Computed values

## Hf2CS (R-3m, #166)
PBEsol+SOC results
calculated E_gap: 0.00 eV

## Na4HF3 (Pm-3m, #221)
AM05 results
wavenumber of the lowest-lying optical phonon at the Brillouin zone centre (negative if imaginary): 138.5 cm⁻¹
orientationally averaged electronic relative permittivity ε_r,∞: 2.097
polarization-averaged long-wavelength refractive index: 1.448
n_e − n_o: 0.000

## RbAuS2 (P4/mbm, #127)
mTASK results
electron effective mass m*: 0.80 mₑ

## Ba2Mg3Al (R-3m, #166)
HSE06 hybrid DFT results
remark: without LO-TO splitting
highest phonon wavenumber at q = 0 (without LO–TO splitting): 218 cm⁻¹

## In2S3 (R-3c), -1% biaxial strain in the (11-20) plane
HSE06 hybrid DFT results
mean atomic volume: 21.9 Å^3/atom
lab value: unstrained In2S3 (R-3c): volume = 21.83 Å³/atom (diffraction)

## MoFe5 (C2/m, #12)
r2SCAN meta-GGA results
remark: doubtful
mean atomic volume: 12.2 Å^3/atom

## RuCo3 (R-3m, #166)
HSE06 hybrid DFT results
calculated E_gap: 0.00 eV

## α-KrF2 (I4/mmm), at 2 GPa
LDA (VWN) results
calculated E_gap: 3.07 eV

## SnGeS3 (R-3)
r2SCAN+rVV10 results
remark: doubtful: it relaxed to a cell whose proportions differ from the given one's by over 8%
C13: 18.54 GPa
C33: 18.14 GPa
C44: 11.40 GPa
polycrystalline Poisson's ratio ν (Hill average): 0.282

## BaAg2SiS4 (I222, #23)
SCAN results
hole effective mass m_h* harmonically averaged over directions: 0.456 mₑ

## TaPt (Cmcm)
r2SCAN+SOC results
calculated E_gap: 0.00 eV
lab value: TaPt (phase not stated): band gap = 0 eV (a metal, no gap)

## La4O4BrClI2 (I4mm, #107)
DFT (PBEsol) results
remark: doubtful: it relaxed to a cell whose proportions differ from the given one's by over 8%
orientationally averaged electronic relative permittivity ε_r,∞: 4.892
polarization-averaged long-wavelength refractive index: 2.212
n_e − n_o: -0.088

## Mg3HgTe4 (Pm)
r2SCAN meta-GGA results
mean atomic volume: 34.2 Å^3/atom

## Ga4AlP2N2Sb (Imm2, #44)
r2SCAN meta-GGA results
formation enthalpy: -0.33 eV atom⁻¹

## tetragonal scheelite lutetium niobate
r2SCAN meta-GGA results
remark: without LO-TO splitting
highest phonon wavenumber at q = 0 (without LO–TO splitting): 799 cm⁻¹

## Ba4SbTe2Br (I4/mmm, #139)
DFT (PBEsol) results
remark: doubtful
electron effective mass m*: 0.34 mₑ

## Cs2Ge2BrCl5 (Cm)
HSE06 hybrid DFT results
calculated E_gap: 3.58 eV

## K2RuO2F (P-3m1)
r2SCAN meta-GGA results
remark: without LO-TO splitting
highest phonon wavenumber at q = 0 (without LO–TO splitting): 449 cm⁻¹

## Mo2In3Sb (Fmm2, #42)
PET-OMat-S (machine-learned potential) results
formation enthalpy: 0.17 eV atom⁻¹

## Sc2Au2CuAg (I4/mmm, #139)
HISS results
electronic density of states near the Fermi level (within about 0.4 eV): 0.270 states/eV per atom

## Cu2MnSiSe2Te2 (Fmm2, #42)
HSE06 hybrid DFT results
calculated E_gap: 1.34 eV

## Cu2InAlO4 (C2/m, #12)
r2SCAN-L results
remark: doubtful: it includes the strain energy of another functional's geometry
formation enthalpy: -1.72 eV atom⁻¹

## SrNa2SiSSe3 (Cm, #8)
GW (G0W0 from r2SCAN) results
calculated E_gap: 3.93 eV

## zirconium germanate (Cmmm, #65), -3% biaxial strain in the (001) plane
DFT (PBEsol) results
mean atomic volume: 10.7 Å^3/atom
lab value: unstrained ZrGeO4 (I41/a): volume = 10.41 Å³/atom (diffraction)